DFT results

In experiments on SrSeO4 (P21/c), b = 7.34 Å (single crystal, single-crystal X-ray diffraction, on the paper's own axes). SCAN gives monazite-type strontium selenate a lattice constant a of 6.834 Å, a lattice constant b of 7.318 Å, a lattice constant c of 8.632 Å and a cell angle β of 127.04 degrees.
As measured, LuPd3 (Pm-3m) has a = 4.036 Å (diffraction). RPBE predicts that LuPd₃ (space group Pm-3m) has a lattice constant a of 4.131 Å.
Measurements on AlN (P63mc) find a = 3.112, c = 4.981 Å (wurtzite). DFT-PBE gives wurtzite aluminium nitride (space group P6₃mc) a lattice constant a of 3.129 Å and a lattice constant c of 5.017 Å.
Experimentally, BP (F-43m) has a = 4.537 Å (zincblende, 77 K). r2SCAN-L predicts that zinc-blende BP (space group F-43m) has a lattice constant a of 4.540 Å.